According to MACE-MPA-0 (machine-learned potential), LiCoF4 (I4_1/amd) has an atomic volume of 12.5 A^3/atom. In experiments on LiCoF4 (P21/c), the volume is 10.61 Å³/atom (diffraction).
According to DFT (PBE), ZrNbCN (R3m) has an atomic volume of 11.8 A^3/atom.
According to DFT (PBEsol), Co6Ir (P-3m1) has an atomic volume of 11.1 A^3/atom.
According to GFN1-xTB (tight binding), SnSi3 (R3m) (+0.75% biaxial strain in the (0001) plane) has an atomic volume of 24.6 A^3/atom.
At the DFT-LDA level, Ag5InSn2 (Pmm2) (at 2 GPa) shows an atomic volume of 18.5 A^3/atom.
According to DFT (PBEsol), LiAlPI (P6_3mc) (+1% biaxial strain in the (0001) plane) has an atomic volume of 26.2 A^3/atom.
According to revTPSS, Cu (+1.6% uniaxial strain along [111]) has an atomic volume of 11.4 A^3/atom. As measured, unstrained Cu (Fm-3m) has a volume of 11.81 Å³/atom (diffraction).
At the DFT (PBEsol) level, CdMnS2 (R3m) (remark: not the ground state) shows an atomic volume of 23.0 A^3/atom.
According to DFT (PBE), Hf2TiO6 (Immm) (at 4 GPa) has an atomic volume of 10.1 A^3/atom.
At the PBE+D3(BJ) level, HfPdSe2Te2 (Pm) shows an atomic volume of 23.9 A^3/atom.
At the DFT (PBEsol) level, V3Al2N (P4_132) (+2% biaxial strain in the (001) plane) shows an atomic volume of 12.1 A^3/atom.
According to PET-OMAD-S (machine-learned potential), ZrTiO4 (Cmmm) has an atomic volume of 11.5 A^3/atom.
At the GFN1-xTB (tight binding) level, Al3PAs2 (P3m1) (+0.5% biaxial strain in the (0001) plane) shows an atomic volume of 21.7 A^3/atom.
At the GFN1-xTB (tight binding) level, GaN (-0.5% biaxial strain in the (0001) plane) shows an atomic volume of 12.9 A^3/atom. In the lab, unstrained GaN (P63mc) shows a volume of 11.52 Å³/atom (diffraction).
According to DFT (PBE), rock-salt SnAs (Fm-3m) has an atomic volume of 24.4 A^3/atom.
According to DFT (PBE), Al4GeSiS10 (Pmn2_1) (+1.6% biaxial strain in the (001) plane) has an atomic volume of 22.4 A^3/atom.
According to PBE+D4, CaCdCl4 (P2/m) has an atomic volume of 26.1 A^3/atom.
At the r2SCAN meta-GGA level, PdNi3Si4 (Pm) shows an atomic volume of 12.7 A^3/atom.
At the SCAN level, anatase TiO2 (I4_1/amd) shows an atomic volume of 11.4 A^3/atom. Experiment gives TiO2 (I41/amd) a volume of 11.37 Å³/atom (298 K, diffraction).
At the PET-OMAD-S (machine-learned potential) level, Ti3VSi2Ge2 (Pmmm) shows an atomic volume of 14.5 A^3/atom.
According to Tersoff (force field), Ge5Si3 (P3m1) (+2% biaxial strain in the (0001) plane) has an atomic volume of 22.3 A^3/atom.
At the r2SCAN meta-GGA level, Al3As2Sb (P3m1) shows an atomic volume of 25.0 A^3/atom.
At the PBEsol+D3(BJ) level, tetragonal GeS2 (I-42d) (remark: doubtful: it relaxed to a cell whose proportions differ from the given one's by over 8%) shows an atomic volume of 21.4 A^3/atom. In the lab, GeS2 (I-42d) shows a volume of 22.88 Å³/atom (diffraction).
At the PET-OMAD-S (machine-learned potential) level, TaNbO5 (I4mm) shows an atomic volume of 18.8 A^3/atom.